Computed values

- SnSi7C8 in Cm, +3% shear strain between [001] and [010]: HSE06@PBE theoretical band gap 2.4 eV
- V3WO8 in Cmmm, No. 65: PET-OMat-S (machine-learned potential) bulk modulus 191 GPa
- Hf4S3Te3Se2, freestanding sheet, in-plane strain: +2%, biaxial: PET-MAD-S 1.6 (machine-learned potential) energy relative to the unstrained cell 7.105 meV/atom, mean in-plane stress, positive in tension 1.307 N/m
- AlCl3 in C2/m, No. 12, -2.25% biaxial strain parallel to (001), zero out-of-plane strain: mBJ theoretical band gap 6.4 eV
- HgS in P63mc, No. 186, +2.25% [11-20]/[1-100] shear strain: GGA-PBEsol mean distance to the nearest neighbour 2.548 Å, shortest distance from Hg to its first shell of neighbours 2.548 Å, longest distance from Hg to its first shell of neighbours 2.556 Å
- Cd4HgSe5 in I-4m2, +2% biaxial strain in the (100) plane: HSE theoretical band gap 1.0 eV
- Ba2ZrSnO6 in Fm-3m, No. 225, under 6 GPa pressure: HSE06@PBE theoretical smallest direct gap 6.551 eV [experiment: BaZr0.5Sn0.5O3 (alloy, Pm-3m) at ambient pressure: band gap = 4.2 eV (UV-vis diffuse reflectance at room temperature)]
- ScLuIn2O6 in I-42m, No. 121: GGA-PBEsol hole mass (harmonic mean over directions) 0.785 m_e
- HfNiGeSi in Pm, No. 6, +2.4% isotropic strain within the (001) plane: PET-OMat-S (machine-learned potential) volume 16 Å³ per atom
- wurtzite SiGe: GFN1-xTB (tight binding) theoretical smallest direct gap 1.047 eV
- Be3GaPBi2 in P-6m2, No. 187: GGA-PBE volume 20 Å³ per atom
- alpha-Ga2O3 in R-3c, No. 167: GGA-PBE (remark: doubtful: it includes the strain energy of another functional's geometry) formation energy -1.8 eV per atom [experiment: Ga2O3 (C2/m): formation enthalpy = -1089 kJ/mol (298 K, Kubaschewski thermochemical tables)]